{"formula": "Ca2LaTaO6", "sg": "P21/c", "xc": "WC", "remark": "doubtful: it includes the strain energy of another functional's geometry", "heat of formation [eV/atom]": -3.37}
{"formula": "PtCdF6", "sg": "P-31c", "xc": "LDA", "remark": "doubtful: it includes the strain energy of another functional's geometry", "heat of formation [eV/atom]": -1.87}
{"formula": "Co2Cd2RbKCl12", "sg": "C2", "xc": "PET-OMat-S (machine-learned potential)", "isotropic shear modulus μ (Hill approximation) [GPa]": 7.32, "modulus of elasticity (Hill average) [GPa]": 19.28, "Poisson's ratio (Voigt–Reuss–Hill average)": 0.317, "polycrystalline P-wave velocity [km/s]": 3.096, "aggregate shear-wave velocity VS [km/s]": 1.601, "Debye temperature ΘD from the average sound velocity [K]": 174.0}
{"formula": "AlAgY", "sg": "Imm2", "xc": "PET-OMat-S (machine-learned potential)", "isotropic shear modulus μ (Hill approximation) [GPa]": 38.36, "modulus of elasticity (Hill average) [GPa]": 97.86, "Poisson's ratio (Voigt–Reuss–Hill average)": 0.276, "polycrystalline P-wave velocity [km/s]": 4.663, "aggregate shear-wave velocity VS [km/s]": 2.596, "Debye temperature ΘD from the average sound velocity [K]": 308.3}
{"formula": "CuSrO2", "sg": "Cmcm", "case": "-2% uniaxial strain along [010]", "xc": "HSE06", "net magnetization [μB/atom]": 0.25}
{"formula": "Pt2Ni3Al5", "sg": "C2/m", "xc": "r2SCAN+SOC", "electronic DOS in a window of about ±0.2 eV centered on the Fermi energy [states/eV per atom]": 0.377}
{"formula": "ScTi2N", "sg": "R3m", "xc": "optPBE-vdW", "average volume per atom [Å3/atom]": 15.2}
{"formula": "ScOI", "sg": "Pmmn", "xc": "r2SCAN+D3(BJ)", "bulk modulus B0 [GPa]": 37}
{"formula": "Pb3SiC6", "sg": "R3m", "xc": "r2SCAN+rVV10", "theoretical band-gap energy [eV]": 0.00}
{"formula": "ZnPt5Co4", "sg": "P4/mmm", "xc": "PBEsol+DMFT", "largest local d moment surviving at long times in the paramagnet [μB]": 1.332, "maximum equal-time d-shell moment [μB]": 1.826, "quasiparticle mass renormalization": 2.940}
{"formula": "Al2Ga2N2PAs", "sg": "Cm", "xc": "r2SCAN", "unit cell dimension a [Å]": 9.958, "b [Å]": 7.087, "c-axis length [Å]": 7.064, "theoretical density [g cm⁻³]": 4.361, "mean distance to the closest neighbouring atom [Å]": 2.075, "conventional-cell β [degrees]": 90.05}
{"formula": "Cu3Pt2Rh2", "sg": "C2/m", "case": "on the lattice of Co2Pt2Cu3", "xc": "HSEsol", "theoretical band-gap energy [eV]": 0.00}
{"formula": "ReLi2O3", "sg": "R-3c", "xc": "r2SCAN", "remark": "not the ground state", "electronic DOS in a window of about ±0.4 eV centered on the Fermi energy [states/eV per atom]": 0.116, "spin polarization P close to the Fermi level [%]": 15.62, "maximum atom-resolved spin moment [μB]": 2.515}
{"formula": "3R-silver gallium oxide", "xc": "r2SCAN", "single-crystal elastic constant C33 [GPa]": 450.9, "single-crystal elastic constant C44 [GPa]": 14.07, "Poisson's ratio (Voigt–Reuss–Hill average)": 0.360}
{"formula": "Y4Ba3O9", "sg": "R3", "xc": "PBEsol", "unit cell dimension a [Å]": 6.046, "c-axis length [Å]": 25.28, "theoretical density [g cm⁻³]": 5.674, "mean distance to the closest neighbouring atom [Å]": 2.293, "minimum distance from Y to its nearest neighbors [Å]": 2.194, "longest Y bond length in the first coordination shell [Å]": 2.423, "measured": "a = 6.11, c = 25.187 Å (293 K, X-ray and neutron powder diffraction)"}
{"formula": "RbGeO", "sg": "I4/mmm", "case": "at 3 GPa", "xc": "LDA", "electronic DOS in a window of about ±0.2 eV centered on the Fermi energy [states/eV per atom]": 0.221}
{"formula": "NiAgCuAl5", "sg": "P3m1", "xc": "MACE-MPA-0 (machine-learned potential)", "lowest zone-centre optic mode frequency (negative when imaginary) [cm⁻¹]": 59.07}
{"formula": "Fe2Ba2OSe2Cl2", "sg": "I4/mmm", "xc": "PBEsol", "bulk modulus B0 [GPa]": 61}
{"formula": "BiBaSe3", "sg": "P-1", "xc": "MACE-MPA-0 (machine-learned potential)", "bulk modulus B0 [GPa]": 39}
{"formula": "Ruddlesden-Popper Sr2SnO4", "sg": "I4/mmm", "case": "at 6 GPa", "xc": "HSE06", "unit cell dimension a [Å]": 3.996, "c-axis length [Å]": 12.46, "theoretical density [g cm⁻³]": 5.973, "mean distance to the closest neighbouring atom [Å]": 2.115, "minimum distance from Sr to its nearest neighbors [Å]": 2.359, "longest Sr bond length in the first coordination shell [Å]": 2.359, "measured": "Sr2SnO4 (I4/mmm) at ambient pressure: a = 4.053, c = 12.6 Å (powder XRD)"}
{"formula": "Ag2O3 (silver(III) oxide)", "sg": "Fdd2", "case": "+3.38% shear strain between [010] and [001]", "xc": "M06-2X", "theoretical Eg (direct) [eV]": 5.199}
{"formula": "Pd2GdSi2", "sg": "I4/mmm", "case": "-4.5% uniaxial strain along [001]", "xc": "PBEsol", "unit cell dimension a [Å]": 4.197, "c-axis length [Å]": 9.489, "theoretical density [g cm⁻³]": 8.471, "mean distance to the closest neighbouring atom [Å]": 2.525, "minimum distance from Pd to its nearest neighbors [Å]": 2.428, "longest Pd bond length in the first coordination shell [Å]": 2.428}
{"formula": "Cd4Sn4S2Te5Se", "sg": "P2/m", "xc": "r2SCAN", "theoretical band-gap energy [eV]": 0.00}
{"formula": "CuCo3Se4S4", "sg": "C2/m", "xc": "HSE06", "electronic DOS in a window of about ±0.4 eV centered on the Fermi energy [states/eV per atom]": 0.226}